## α-elemental iron, hafnium on a lattice site, dopant: Hf, 12.5%
PBE results
lattice parameter a: 2.934 Å
average of the 8 shortest interatomic distances from the doping site: 2.541 Å
volume change per atom: 9.899 %

## Nb₃MoO₆ (R3, No. 146)
PBEsol results
computed energy gap: 0.00 eV

## Li₃LaPSb (P3m1, No. 156)
PBE results
mean atomic volume: 20.5 Å3/atom

## ordered In₀.₇₅Al₀.₂₅N(11-20) surface (P3m1, No. 156), thickness t = 5.1 Å
PBEsol results
computed energy gap: 0.46 eV

## nickel monoaluminide (R-3m, No. 166)
PBE results
near-Fermi-level density of states (DOS, window half-width ≈ 0.4 eV): 0.440 states/eV per atom
unscreened plasma energy averaged over polarisation directions: 7.161 eV
unscreened plasma energy in the basal plane: 7.167 eV
ωp ∥ c: 7.149 eV
⟨ρλ⟩ (orientational average): 7.350 10⁻¹⁶ Ω m²
ρ0λ within the basal plane: 7.345 10⁻¹⁶ Ω m²

## FeCoNi(010) surface (Imm2, No. 44), thickness t = 5.3 Å
PBE results
magnetic moment per atom: 1.76 μB per atom

## ThOs₂B₂ (Fddd, No. 70), iridium-for-osmium substitution, dopant: Ir, 12.5%
r2SCAN results
lattice parameter a: 6.541 Å
b lattice parameter: 9.101 Å
c lattice constant: 10.19 Å
average of the 4 shortest interatomic distances from the doping site: 2.152 Å
volume change per atom: 0.015 %

## ScAlN2 (P3m1), (11-20) surface, 10.0 Å film
PBEsol results
ionisation energy: 4.33 eV

## Pb2SSe (P4mm), (110) surface, 12.3 Å film
PBEsol results
computed min. direct gap: 0.981 eV
expt.: bulk PbS0.5Se0.5 (alloy, Fm-3m): band gap = 0.33 eV (300 K)

## HfSnO4 (P2/c)
PBE results
computed energy gap: 3.17 eV

## indium monoarsenide
PBEsol results
lattice parameter a: 6.079 Å
ρ_calc: 5.609 g/cc
mean NN distance: 2.632 Å
average nearest-neighbor distance around As (CN = 4): 2.632 Å
expt.: a = 6.06 Å (cubic), density = 5.66 g/cm³ (sphalerite)

## BaYbPBr (R3m), (11-20) surface, 8.9 Å film
PBE results
surface energy γ: 0.57 J/m2